Computed values

Compound  Space group  System  Method  Result  expt.
SrBaPI  P2_1/m  -  DFT-r2SCAN  ΔHf -1.69 eV per atom  -
SrLiAs  P6_3/mmc  spin-paired calculation  DFT-r2SCAN  mean atomic volume 23.8 Å^3/atom  SrLiAs (Pnma): volume = 23.13 Å³/atom (295 K, diffraction)
NiSc4Si5  Pmmn  -  DFT-PBE  ΔHf -0.80 eV per atom  -
Cs3FeO(PO4)  Cc  -  r²SCAN+U  net magnetization 0.00 μB per atom  -